formula, space group, case, experiment, method, remark, result
orthorhombic Sn2Al2AgLiSe8, Imm2, uniaxial [001] strain of +1.5%, -, GW (G₀W₀@PBEsol), -, calculated band gap 0.6 eV
hexagonal Bi2SnHf6, P-6, -, -, DFT-PBEsol, -, density of states within about 0.4 eV of the Fermi level 0.707 states/eV per atom; energy relative to the P-62m order with 50% unlike pairs 28.98 meV/atom
tetragonal PbAgSeF, P4/nmm, -, -, SCAN, doubtful: it includes the strain energy of another functional's geometry, energy of formation -1.1 eV per atom
CuNi2AuIn2, Cmmm, -, -, DFT-PBEsol, -, energy of formation 0.0 eV per atom
monoclinic Rh2CoSe4, C2/m, shear strain of +5.4% between the [001] and [010] directions, -, DFT-PBEsol, -, calculated band gap 0.0 eV
orthorhombic AlHf7C2N2, Pmm2, P = 12 GPa, -, PET-OMat-S (machine-learned potential), -, volume 15 Å³ per atom
hcp cobalt metal, P6_3/mmc, -, volume = 11.08 Å³/atom (diffraction), DFT-PBEsol, -, volume 10 Å³ per atom
rhombohedral Ni2Co4Ir, R3m, -3% isotropic strain within the (0001) plane, -, DFT-r2SCAN, -, net moment 1.3 μB per atom